Relaxed structures from a DFT study of interstitial K in Dy2O3 (Ia-3)

They can include metastable forms and reference structures, such as a clean host or a free molecule. Learned potentials proposed many of the starting structures, and made any amorphous part.

A periodic cell (Dy32KO48, charge +1), relaxed in r2SCAN:
81
Lattice="0 0 -10.5989 0 10.5989 0 10.5989 0 0" pbc="T T T"
Dy 2.655 8.293 -10.595
O 3.834 1.389 -9.587
O 6.791 3.93 -9.557
O 1.501 6.672 -9.555
O 9.068 9.198 -9.559
K 1.391 1.386 -9.216
O 9.535 1.48 -9.238
O 1.02 3.831 -9.22
O 3.917 4.266 -9.156
O 6.349 6.791 -9.225
O 4.273 9.086 -9.201
O 6.672 1.05 -9.101
O 9.227 6.33 -9.103
O 1.367 9.534 -9.123
Dy 5.298 2.646 -8.307
Dy 0.001 7.941 -8.284
Dy 2.297 5.298 -7.959
Dy 7.591 5.306 -7.953
Dy 8.292 0.01 -7.949
Dy 3.117 10.465 -7.837
Dy 5.337 7.915 -7.593
Dy 10.467 2.766 -7.488
O 1.387 1.018 -6.772
O 3.93 6.328 -6.805
O 6.68 9.555 -6.794
O 4.263 1.45 -6.688
O 6.329 3.801 -6.674
O 9.177 4.311 -6.743
O 1.047 6.792 -6.675
O 9.557 9.116 -6.675
O 9.087 1.403 -6.331
O 1.45 3.918 -6.341
O 6.805 6.67 -6.342
O 3.861 9.177 -6.293
Dy 0.003 0.005 -5.296
Dy 2.645 2.298 -5.306
Dy 7.915 3.012 -5.268
Dy 5.298 5.298 -5.306
Dy 10.596 5.325 -5.27
Dy 2.651 7.591 -5.298
Dy 7.958 8.294 -5.302
Dy 5.334 10.597 -5.279
O 6.791 1.38 -4.257
O 3.8 3.931 -4.276
O 9.101 6.674 -4.254
O 1.502 9.227 -4.273
O 1.049 1.503 -3.932
O 9.555 3.81 -3.924
O 4.262 6.805 -3.935
O 6.35 9.101 -3.93
O 3.929 1.047 -3.813
O 6.669 4.263 -3.8
O 1.379 6.349 -3.814
O 9.225 9.556 -3.792
Dy 5.305 2.652 -3.014
Dy 10.595 7.938 -3.022
Dy 2.32 0.002 -2.664
Dy 3.012 5.337 -2.689
Dy 7.582 10.596 -2.667
Dy 8.294 5.302 -2.646
Dy 0.009 2.656 -2.312
Dy 5.302 7.959 -2.31
O 9.197 1.045 -1.536
O 1.402 4.273 -1.52
O 6.675 6.352 -1.504
O 3.928 9.557 -1.489
O 6.33 1.502 -1.378
O 4.311 3.862 -1.428
O 9.555 6.813 -1.378
O 1.044 9.069 -1.407
O 1.478 1.366 -1.069
O 3.809 6.681 -1.05
O 9.114 3.929 -1.047
O 6.813 9.226 -1.049
Dy 10.408 10.41 -0.196
Dy 2.764 3.117 -0.138
Dy 5.308 0.005 -0.001
Dy 7.941 2.321 -0.004
Dy 0.004 5.309 -0.002
Dy 5.324 5.335 -0.008
Dy 7.937 7.583 -0.009

A periodic cell (Dy32KO48, charge -1), relaxed in r2SCAN with forces of up to 0.24 eV/Å left:
81
Lattice="0 0 -10.5989 0 10.5989 0 10.5989 0 0" pbc="T T T"
Dy 5.265 0.014 -10.594
Dy 0.013 5.263 -10.59
Dy 2.658 8.281 -10.571
O 6.791 3.943 -9.553
O 3.78 1.405 -9.533
O 1.515 6.63 -9.548
O 9.05 9.2 -9.451
K 1.241 1.245 -9.365
O 9.435 1.556 -9.188
O 1.071 3.781 -9.198
O 6.354 6.818 -9.232
O 4.266 9.107 -9.183
O 6.628 1.056 -9.089
O 3.943 4.286 -9.141
O 9.236 6.327 -9.134
O 1.408 9.438 -9.054
Dy 5.298 2.661 -8.289
Dy 10.592 7.931 -8.274
Dy 7.602 5.34 -7.979
Dy 8.278 0.034 -7.945
Dy 2.315 5.297 -7.945
Dy 3.101 10.492 -7.831
Dy 5.337 7.929 -7.603
Dy 10.489 2.775 -7.5
O 1.404 1.07 -6.826
O 3.932 6.337 -6.79
O 6.669 9.565 -6.785
O 4.284 1.462 -6.663
O 6.336 3.813 -6.672
O 9.191 4.333 -6.748
O 1.053 6.792 -6.663
O 9.566 9.117 -6.695
O 6.796 6.673 -6.353
O 9.106 1.421 -6.335
O 1.463 3.943 -6.317
O 3.854 9.192 -6.273
Dy 0.015 0.013 -5.338
Dy 2.659 2.315 -5.307
Dy 7.929 3.003 -5.267
Dy 5.307 5.308 -5.295
Dy 2.626 7.602 -5.265
Dy 7.958 8.313 -5.322
Dy 5.361 0.004 -5.247
Dy 0.003 5.356 -5.241
O 6.817 1.372 -4.252
O 3.812 3.932 -4.268
O 9.077 6.699 -4.251
O 1.469 9.236 -4.279
O 1.056 1.516 -3.976
O 9.194 9.639 -3.976
O 9.566 3.817 -3.932
O 4.252 6.799 -3.931
O 6.353 9.077 -3.907
O 3.942 1.053 -3.813
O 6.673 4.252 -3.805
O 1.372 6.353 -3.787
Dy 5.339 2.624 -3.004
Dy 10.442 8.057 -2.936
Dy 3.003 5.338 -2.676
Dy 2.329 10.595 -2.674
Dy 8.316 5.282 -2.647
Dy 7.666 10.444 -2.548
Dy 0.035 2.658 -2.322
Dy 5.283 7.96 -2.289
O 9.201 1.152 -1.553
O 1.422 4.27 -1.498
O 6.699 6.353 -1.527
O 3.908 9.567 -1.489
O 6.328 1.472 -1.369
O 4.335 3.857 -1.413
O 9.639 6.627 -1.408
O 1.153 9.05 -1.405
O 1.56 1.415 -1.17
O 9.117 3.907 -1.038
O 3.818 6.672 -1.039
O 6.628 9.195 -0.965
Dy 10.238 10.236 -0.366
Dy 8.057 7.668 -0.16
Dy 2.777 3.104 -0.117
Dy 7.931 2.328 -0.008
Dy 5.357 5.365 -0.003

A periodic cell (Dy32KO48, atomic moments summing to 0.7 μB), relaxed in r2SCAN:
81
Lattice="0 0 -10.5989 0 10.5989 0 10.5989 0 0" pbc="T T T"
Dy 5.283 0.011 -10.593
Dy 0.011 5.283 -10.594
Dy 2.661 8.283 -10.578
O 3.794 1.397 -9.551
O 6.791 3.94 -9.553
O 1.511 6.644 -9.552
O 9.051 9.195 -9.479
K 1.278 1.281 -9.326
O 9.464 1.521 -9.212
O 1.053 3.796 -9.207
O 6.363 6.815 -9.237
O 4.272 9.099 -9.191
O 6.643 1.052 -9.092
O 3.932 4.278 -9.147
O 9.233 6.327 -9.119
O 1.389 9.466 -9.087
Dy 5.298 2.655 -8.296
Dy 0.001 7.933 -8.273
Dy 2.308 5.298 -7.95
Dy 7.597 5.324 -7.967
Dy 8.283 0.027 -7.943
Dy 3.106 10.484 -7.836
Dy 5.338 7.924 -7.599
Dy 10.483 2.769 -7.498
O 1.397 1.054 -6.81
O 3.933 6.334 -6.798
O 6.673 9.561 -6.787
O 4.278 1.457 -6.672
O 6.334 3.806 -6.671
O 9.186 4.322 -6.745
O 1.052 6.792 -6.665
O 9.564 9.118 -6.685
O 9.1 1.414 -6.331
O 1.458 3.933 -6.326
O 6.801 6.672 -6.349
O 3.857 9.187 -6.283
Dy 0.011 0.012 -5.321
Dy 5.349 0 -5.26
Dy 2.655 2.308 -5.306
Dy 7.925 3.006 -5.265
Dy 0 5.344 -5.255
Dy 5.305 5.305 -5.299
Dy 2.637 7.598 -5.28
Dy 7.961 8.306 -5.317
O 3.806 3.934 -4.27
O 1.484 9.233 -4.278
O 6.814 1.367 -4.242
O 9.086 6.69 -4.246
O 1.053 1.512 -3.961
O 9.561 3.818 -3.93
O 4.256 6.803 -3.932
O 6.359 9.085 -3.915
O 9.216 9.597 -3.898
O 3.94 1.052 -3.813
O 6.672 4.256 -3.802
O 1.368 6.362 -3.789
Dy 5.325 2.638 -3.006
Dy 10.527 7.996 -2.979
Dy 2.332 0.001 -2.672
Dy 3.006 5.339 -2.68
Dy 8.307 5.288 -2.643
Dy 7.625 10.528 -2.609
Dy 0.026 2.661 -2.321
Dy 5.288 7.962 -2.297
O 9.194 1.124 -1.553
O 1.413 4.274 -1.506
O 6.69 6.359 -1.519
O 3.919 9.565 -1.486
O 6.327 1.484 -1.372
O 4.323 3.859 -1.417
O 9.597 6.707 -1.388
O 1.125 9.052 -1.411
O 1.521 1.392 -1.14
O 9.119 3.919 -1.039
O 3.818 6.674 -1.043
O 6.707 9.216 -1.006
Dy 10.286 10.285 -0.318
Dy 2.769 3.107 -0.122
Dy 7.996 7.625 -0.076
Dy 7.932 2.332 -0.004
Dy 5.344 5.35 -0.006

A periodic cell (Dy32KO48, charge -1), relaxed in r2SCAN with forces of up to 0.24 eV/Å left:
81
Lattice="0 0 -10.5989 0 10.5989 0 10.5989 0 0" pbc="T T T"
Dy 5.234 5.291 -10.57
O 3.79 1.372 -9.577
O 6.731 3.872 -9.58
O 1.555 6.685 -9.639
O 9.146 9.219 -9.617
O 1.456 9.641 -9.257
O 9.54 1.494 -9.245
O 1.019 3.82 -9.246
O 6.317 6.768 -9.198
O 4.262 9.104 -9.244
O 6.663 1.016 -9.1
O 3.89 4.22 -9.081
O 9.221 6.329 -9.146
Dy 0.179 8.079 -8.52
Dy 5.269 2.624 -8.303
Dy 2.977 0.03 -7.97
Dy 7.497 5.191 -8.034
Dy 2.305 5.325 -7.963
Dy 8.317 10.569 -7.929
Dy 10.576 2.667 -7.635
Dy 5.289 7.958 -7.604
O 9.878 9.301 -6.904
O 1.359 1.085 -6.82
O 9.222 4.306 -6.789
O 3.913 6.379 -6.796
O 4.211 1.526 -6.705
O 6.321 3.801 -6.689
O 1.049 6.792 -6.728
K 9.156 6.98 -6.721
O 6.709 9.509 -6.71
O 9.066 1.411 -6.367
O 1.511 3.921 -6.383
O 6.751 6.655 -6.402
O 3.783 9.263 -6.372
Dy 10.551 0.023 -5.326
Dy 5.283 0.078 -5.343
Dy 2.643 2.328 -5.313
Dy 7.917 3.015 -5.307
Dy 2.612 7.648 -5.33
Dy 0.131 5.156 -5.167
Dy 5.338 5.407 -5.195
Dy 7.576 8.182 -4.892
O 6.779 1.407 -4.272
O 9.216 6.66 -4.328
O 1.447 9.258 -4.277
O 3.771 3.953 -4.234
O 1.031 1.546 -3.944
O 9.525 3.8 -3.92
O 4.121 6.836 -3.925
O 9.109 9.533 -3.852
O 3.898 1.086 -3.844
O 6.645 4.181 -3.793
O 1.366 6.355 -3.789
O 6.102 9.339 -3.823
Dy 5.263 2.658 -2.989
Dy 10.559 7.971 -3.025
Dy 2.31 0.017 -2.69
Dy 8.162 5.434 -2.739
Dy 7.545 0.037 -2.635
Dy 2.979 5.315 -2.643
Dy 5.405 7.828 -2.358
Dy 10.557 2.675 -2.311
O 9.199 1.06 -1.525
O 1.348 4.254 -1.523
O 3.925 9.59 -1.533
O 6.319 1.505 -1.373
O 4.216 3.798 -1.36
O 9.549 6.807 -1.403
O 1.034 9.124 -1.42
O 6.669 6.231 -1.314
O 1.479 1.391 -1.084
O 3.824 6.663 -1.061
O 9.071 3.934 -1.033
O 6.787 9.211 -1.021
Dy 10.583 0.037 -0.075
Dy 2.717 8.326 -0.11
Dy 7.931 2.307 -0.018
Dy 2.62 2.989 -0.007
Dy 10.56 5.296 -0.049
Dy 7.941 7.58 -0.012
Dy 5.289 10.581 -0.025

A periodic cell (Dy32KO48, charge -1, atomic moments summing to 1.3 μB), relaxed in r2SCAN with forces of up to 0.19 eV/Å left:
81
Lattice="0 0 -10.5989 0 10.5989 0 10.5989 0 0" pbc="T T T"
Dy 5.27 0.011 -10.568
Dy 7.939 2.325 -10.597
Dy 0.009 5.301 -10.579
Dy 2.657 8.292 -10.597
O 3.809 1.427 -9.607
O 6.785 3.937 -9.551
O 1.526 6.66 -9.549
O 9.06 9.199 -9.473
K 1.345 1.317 -9.312
O 9.487 1.513 -9.221
O 1.048 3.811 -9.213
O 3.931 4.282 -9.156
O 6.37 6.817 -9.238
O 4.235 9.094 -9.158
O 1.336 9.528 -9.247
O 6.647 1.055 -9.084
O 9.245 6.334 -9.101
Dy 5.268 2.629 -8.297
Dy 0.077 7.998 -8.23
Dy 7.604 5.323 -7.966
Dy 8.287 0.023 -7.941
Dy 2.293 5.289 -7.948
Dy 2.99 10.345 -7.726
Dy 5.348 7.927 -7.587
Dy 10.48 2.763 -7.501
O 1.383 1.131 -6.823
O 3.921 6.334 -6.816
O 6.688 9.566 -6.786
O 4.245 1.414 -6.681
O 6.315 3.793 -6.669
O 9.169 4.306 -6.736
O 0.99 6.679 -6.676
O 9.504 9.099 -6.69
O 9.107 1.401 -6.335
O 1.455 3.924 -6.315
O 6.799 6.664 -6.349
O 3.977 9.163 -6.208
Dy 2.565 7.651 -5.368
Dy 0.087 10.532 -5.391
Dy 5.373 0.013 -5.263
Dy 2.652 2.311 -5.308
Dy 7.922 2.994 -5.268
Dy 5.287 5.319 -5.302
Dy 7.959 8.301 -5.308
Dy 10.588 5.319 -5.244
O 3.805 3.94 -4.273
O 6.832 1.375 -4.215
O 9.074 6.677 -4.236
O 1.496 9.225 -4.205
O 1.064 1.496 -3.97
O 4.245 6.823 -3.953
O 9.539 3.797 -3.918
O 6.374 9.099 -3.904
O 9.231 9.593 -3.916
O 3.955 1.062 -3.807
O 6.665 4.262 -3.805
O 1.354 6.372 -3.809
Dy 5.329 2.642 -2.997
Dy 10.521 8.004 -2.97
Dy 2.338 0.008 -2.664
Dy 2.999 5.368 -2.708
Dy 8.301 5.285 -2.636
Dy 7.65 10.52 -2.597
Dy 0.028 2.652 -2.328
Dy 5.29 7.967 -2.312
O 9.198 1.133 -1.546
O 1.408 4.288 -1.522
O 6.69 6.362 -1.515
O 3.931 9.567 -1.482
O 6.329 1.483 -1.361
O 4.328 3.883 -1.431
O 9.594 6.704 -1.383
O 1.129 9.051 -1.426
O 1.513 1.402 -1.14
O 3.822 6.678 -1.057
O 9.12 3.922 -1.029
O 6.708 9.215 -0.998
Dy 10.317 10.295 -0.294
Dy 2.776 3.126 -0.141
Dy 8.014 7.637 -0.064
Dy 5.344 5.358 -0.003

A periodic cell (Dy64KO96, charge -1), relaxed in r2SCAN:
161
Lattice="-10.5989 -10.5989 0 -10.5989 0 -10.5989 0 -10.5989 -10.5989" pbc="T T T"
K -19.957 -19.955 -19.957
O -12.148 -12.001 -20.047
O -14.862 -14.39 -19.831
O -17.272 -16.925 -19.737
Dy -13.59 -15.875 -18.578
Dy -12.929 -10.576 -18.54
Dy -15.907 -13.257 -18.22
Dy -10.715 -7.844 -18.092
O -17.283 -14.865 -17.394
O -14.543 -11.648 -17.388
O -9.217 -9.57 -17.396
O -16.926 -19.737 -17.271
O -14.866 -17.395 -17.282
O -11.649 -12.093 -17.248
O -19.737 -17.271 -16.924
O -14.407 -14.527 -16.949
O -12.098 -9.203 -16.899
Dy -13.257 -18.22 -15.906
Dy -15.903 -15.903 -15.903
Dy -18.578 -13.59 -15.876
Dy -13.26 -12.909 -15.905
Dy -10.601 -10.606 -15.906
Dy -7.947 -8.303 -15.901
Dy -10.597 -5.254 -15.841
O -14.391 -19.831 -14.862
O -17.395 -17.283 -14.864
O -12.104 -14.528 -14.862
O -9.109 -11.984 -14.871
O -14.415 -9.238 -14.858
O -11.648 -17.388 -14.543
O -16.949 -14.406 -14.527
O -14.862 -12.104 -14.528
O -9.553 -9.105 -14.54
O -11.651 -6.806 -14.528
O -14.528 -16.949 -14.406
O -19.831 -14.863 -14.39
O -9.239 -14.858 -14.415
O -11.978 -11.648 -14.402
O -6.674 -9.565 -14.407
Dy -15.876 -18.577 -13.59
Dy -10.613 -13.255 -13.601
Dy -18.22 -15.906 -13.256
Dy -12.909 -15.905 -13.259
Dy -13.601 -10.613 -13.255
Dy -8.306 -10.611 -13.26
Dy -2.951 -10.744 -13.169
Dy -12.906 -5.327 -13.25
Dy -10.576 -18.541 -12.928
Dy -15.905 -13.259 -12.909
Dy -5.328 -13.25 -12.905
Dy -10.605 -7.968 -12.913
O -12.001 -20.048 -12.146
O -9.204 -16.899 -12.096
O -14.528 -14.862 -12.104
O -6.73 -11.652 -12.103
O -17.249 -11.649 -12.093
O -11.984 -9.578 -12.106
O -9.221 -6.388 -12.108
O -11.648 -14.402 -11.978
O -20.048 -12.147 -12.002
O -9.579 -12.106 -11.983
O -14.871 -9.109 -11.984
O -4.27 -9.139 -11.966
O -6.337 -6.814 -11.978
O -11.587 -3.979 -12.014
O -6.807 -14.528 -11.65
O -9.113 -9.248 -11.655
O -12.104 -6.729 -11.652
O -12.093 -17.249 -11.649
O -17.388 -14.543 -11.647
O -14.403 -11.978 -11.648
O -3.98 -12.014 -11.586
Dy -7.844 -18.093 -10.715
Dy -13.168 -2.949 -10.744
Dy -10.607 -15.906 -10.6
Dy -5.255 -15.841 -10.596
Dy -13.256 -13.601 -10.612
Dy -18.541 -12.929 -10.576
Dy -7.969 -12.913 -10.604
Dy -15.907 -10.6 -10.606
Dy -10.611 -10.611 -10.61
Dy -5.343 -10.6 -10.6
Dy -13.261 -8.305 -10.611
Dy -2.671 -8.271 -10.605
Dy -7.954 -7.625 -10.613
Dy -10.601 -5.342 -10.601
Dy -5.312 -5.315 -10.617
O -9.106 -14.539 -9.552
O -12.107 -11.983 -9.578
O -17.396 -9.216 -9.57
O -14.408 -6.673 -9.565
O -3.824 -6.673 -9.557
O -9.101 -3.975 -9.565
O -6.838 -9.229 -9.538
O -9.571 -17.395 -9.216
O -14.859 -14.415 -9.238
O -16.901 -12.097 -9.203
O -6.388 -12.108 -9.22
O -11.655 -9.112 -9.248
O -1.175 -9.037 -9.17
O -9.538 -6.838 -9.229
O -11.984 -14.871 -9.109
O -9.248 -11.655 -9.112
O -14.54 -9.552 -9.105
O -3.976 -9.566 -9.1
O -6.677 -6.35 -9.117
O -11.967 -4.269 -9.139
O -9.172 -1.174 -9.04
Dy -10.611 -13.26 -8.305
Dy -5.322 -7.963 -8.296
Dy -15.902 -7.946 -8.303
Dy -10.606 -2.671 -8.271
Dy -12.914 -10.604 -7.968
Dy -7.626 -10.612 -7.953
Dy -8.297 -5.321 -7.964
Dy -3.017 -5.306 -7.963
Dy -8.304 -15.902 -7.946
Dy -18.094 -10.714 -7.844
Dy -10.613 -7.953 -7.625
Dy -5.274 -2.686 -7.601
O -14.529 -11.65 -6.806
O -9.23 -9.538 -6.838
O -11.979 -6.337 -6.813
O -6.679 -4.271 -6.807
O -9.566 -14.407 -6.673
O -11.653 -12.103 -6.729
O -6.35 -9.117 -6.676
O -4.272 -6.808 -6.678
O -1.421 -6.292 -6.743
O -9.558 -3.824 -6.673
O -12.109 -9.221 -6.387
O -3.817 -3.948 -6.362
O -6.814 -11.979 -6.337
O -9.118 -6.676 -6.35
O -6.744 -1.42 -6.292
Dy -13.251 -12.905 -5.327
Dy -15.842 -10.597 -5.254
Dy -10.601 -10.6 -5.342
Dy -5.315 -10.617 -5.312
Dy -7.964 -8.296 -5.321
Dy -2.686 -7.6 -5.272
Dy -10.617 -5.312 -5.315
Dy -5.309 -5.309 -5.309
Dy -7.965 -3.016 -5.306
O -9.14 -11.967 -4.27
O -6.808 -6.678 -4.272
O -1.53 -3.921 -4.257
O -12.014 -11.587 -3.978
O -9.566 -9.101 -3.975
O -6.362 -3.816 -3.949
O -4.257 -1.53 -3.921
O -6.673 -9.557 -3.825
O -3.949 -6.362 -3.816
Dy -10.744 -13.169 -2.951
Dy -5.307 -7.964 -3.016
Dy -8.271 -10.606 -2.671
Dy -7.601 -5.273 -2.686
O -3.922 -4.256 -1.531
O -6.292 -6.743 -1.42
O -9.038 -9.17 -1.174
Dy -0.364 -0.365 -0.365

A periodic cell (Dy64KO96, charge -1, atomic moments summing to 1.3 μB), relaxed in r2SCAN:
161
Lattice="-10.5989 -10.5989 0 -10.5989 0 -10.5989 0 -10.5989 -10.5989" pbc="T T T"
O -12.144 -11.999 -20.067
K -19.836 -19.879 -19.904
O -14.834 -14.383 -19.834
O -17.273 -16.913 -19.746
Dy -13.58 -15.892 -18.562
Dy -12.924 -10.584 -18.531
Dy -15.896 -13.253 -18.212
Dy -10.715 -7.847 -18.093
O -17.275 -14.86 -17.396
O -14.551 -11.645 -17.386
O -9.228 -9.487 -17.398
O -16.961 -19.784 -17.285
O -14.877 -17.411 -17.272
O -11.708 -12.102 -17.26
O -19.735 -17.253 -16.921
O -14.407 -14.536 -16.949
O -12.091 -9.208 -16.917
Dy -10.528 -10.676 -15.96
Dy -13.255 -18.219 -15.899
Dy -15.899 -15.904 -15.901
Dy -18.557 -13.589 -15.886
Dy -13.258 -12.916 -15.893
Dy -15.905 -10.612 -15.902
Dy -7.948 -8.297 -15.897
Dy -10.596 -5.26 -15.85
O -17.395 -17.274 -14.856
O -14.407 -9.234 -14.852
O -14.365 -19.829 -14.821
O -12.107 -14.54 -14.849
O -9.092 -11.989 -14.788
O -11.662 -17.411 -14.524
O -16.945 -14.403 -14.526
O -14.863 -12.097 -14.521
O -9.538 -9.115 -14.539
O -11.644 -6.799 -14.523
O -14.531 -16.946 -14.402
O -19.832 -14.843 -14.384
O -9.243 -14.849 -14.426
O -11.968 -11.657 -14.409
O -6.655 -9.554 -14.405
Dy -15.882 -18.563 -13.58
Dy -10.609 -13.249 -13.586
Dy -13.586 -10.613 -13.252
Dy -18.212 -15.902 -13.248
Dy -12.908 -15.908 -13.249
Dy -2.963 -10.671 -13.2
Dy -8.289 -10.601 -13.247
Dy -12.899 -5.315 -13.239
Dy -10.579 -18.543 -12.916
Dy -15.895 -13.254 -12.902
Dy -5.313 -13.237 -12.916
Dy -10.596 -7.968 -12.917
O -11.993 -20.076 -12.135
O -9.2 -16.896 -12.117
O -14.525 -14.863 -12.095
O -17.251 -11.648 -12.084
O -6.692 -11.641 -12.093
O -11.976 -9.567 -12.099
O -9.223 -6.368 -12.103
O -11.649 -14.402 -11.968
O -20.066 -12.148 -12.038
O -9.567 -12.103 -11.957
O -14.865 -9.108 -11.975
O -4.257 -9.12 -11.96
O -6.338 -6.804 -11.974
O -11.604 -3.904 -11.987
O -6.796 -14.516 -11.653
O -12.082 -17.258 -11.634
O -17.382 -14.541 -11.649
O -14.396 -11.977 -11.641
O -3.893 -11.99 -11.606
O -9.109 -9.235 -11.644
O -12.098 -6.704 -11.644
Dy -7.824 -18.067 -10.738
Dy -13.191 -2.972 -10.656
Dy -10.597 -15.895 -10.6
Dy -5.251 -15.841 -10.599
Dy -13.249 -13.596 -10.605
Dy -18.544 -12.919 -10.595
Dy -7.952 -12.905 -10.6
Dy -15.918 -10.594 -10.579
Dy -10.602 -10.604 -10.604
Dy -5.313 -10.601 -10.594
Dy -13.258 -8.299 -10.603
Dy -2.652 -8.28 -10.593
Dy -7.951 -7.617 -10.606
Dy -10.598 -5.314 -10.583
Dy -5.307 -5.309 -10.604
O -9.096 -14.525 -9.552
O -12.095 -11.982 -9.564
O -17.362 -9.169 -9.64
O -14.413 -6.674 -9.558
O -3.807 -6.672 -9.551
O -9.086 -3.951 -9.555
O -6.816 -9.229 -9.545
O -9.567 -17.37 -9.217
O -14.85 -14.41 -9.232
O -16.956 -12.1 -9.165
O -6.359 -12.104 -9.22
O -11.649 -9.107 -9.239
O -1.11 -9.091 -9.204
O -9.544 -6.825 -9.227
O -9.261 -1.081 -9.238
O -11.973 -14.867 -9.098
O -9.232 -11.646 -9.102
O -14.53 -9.557 -9.094
O -3.954 -9.555 -9.095
O -6.669 -6.357 -9.113
O -11.956 -4.261 -9.106
Dy -10.598 -13.253 -8.299
Dy -15.925 -7.976 -8.305
Dy -5.309 -7.956 -8.289
Dy -10.537 -2.615 -8.23
Dy -12.899 -10.602 -7.96
Dy -8.299 -5.322 -7.954
Dy -3.01 -5.299 -7.954
Dy -8.302 -15.895 -7.949
Dy -7.61 -10.607 -7.95
Dy -7.606 -0.257 -7.723
Dy -10.606 -7.957 -7.615
Dy -5.262 -2.681 -7.585
O -14.491 -11.648 -6.798
O -9.223 -9.553 -6.821
O -11.986 -6.361 -6.801
O -6.68 -4.269 -6.813
O -9.559 -14.402 -6.668
O -11.633 -12.102 -6.701
O -6.343 -9.112 -6.672
O -4.266 -6.799 -6.67
O -1.416 -6.287 -6.736
O -9.604 -3.921 -6.683
O -12.1 -9.23 -6.362
O -6.803 -11.979 -6.339
O -9.113 -6.703 -6.344
O -3.8 -3.937 -6.347
O -6.627 -1.443 -6.216
Dy -8.027 -2.969 -5.371
Dy -13.234 -12.9 -5.312
Dy -15.825 -10.587 -5.265
Dy -10.592 -10.599 -5.322
Dy -7.953 -8.296 -5.311
Dy -2.675 -7.605 -5.271
Dy -10.615 -5.331 -5.298
Dy -5.315 -5.286 -5.301
O -9.114 -11.967 -4.274
O -6.798 -6.67 -4.273
O -1.516 -3.922 -4.245
O -9.556 -9.1 -3.959
O -6.354 -3.787 -3.952
O -11.979 -11.611 -3.899
O -4.223 -1.509 -3.913
O -6.665 -9.55 -3.811
O -3.933 -6.348 -3.809
Dy -10.667 -13.211 -2.977
Dy -5.29 -7.955 -3.012
Dy -8.269 -10.599 -2.666
Dy -7.595 -5.242 -2.712
O -3.914 -4.24 -1.519
O -6.277 -6.717 -1.433
O -9.075 -9.194 -1.143
Dy -0.274 -0.311 -0.281
